Calculated properties

| compound | space group | case | functional | cell volume per atom [Å³ per atom] | experimental value |
|---|---|---|---|---|---|
| B20 NiSi | P213 | - | DFT-r2SCAN | 11.1 | NiSi (Pnma): volume = 12.09 Å³/atom (diffraction) |
| MgHg3S2Se2 | R3m | - | DFT-r2SCAN | 21.6 | - |
| NbMoS3Se | P3m1 | -1.5% uniaxial strain along [11-20] | r²SCAN+D3(BJ) | 19.1 | - |
| Y2C3N6 | C2/m | +2.4% biaxial strain in the (001) plane | DFT-r2SCAN | 13.3 | - |
| ordered Ge0.25Si0.75 | P2/m | -1% biaxial strain in the (010) plane | DFT-PBEsol | 20.3 | - |
| Zr2N | I41/amd | +1.5% biaxial strain in the (001) plane | r²SCAN+SOC | 16.7 | - |
| LaFeF6 | Fm-3m | - | DFT-PBEsol | 19.2 | - |
| In3Al2AsSb4 | R3m | -0.5% biaxial strain in the (0001) plane | SevenNet-l3i5 (machine-learned potential) | 32.4 | - |
| CoPt3Al4 | R3 | at 1.5 GPa | PET-OMat-S (machine-learned potential) | 14.1 | - |
| Ti2NbIr9 | P-3m1 | - | DFT-PBEsol | 14.3 | - |
| InGa2Al3Sb6 | P3m1 | - | AM05 | 30.1 | - |
| Nb11Os | Immm | - | DFT (LDA) | 16.8 | - |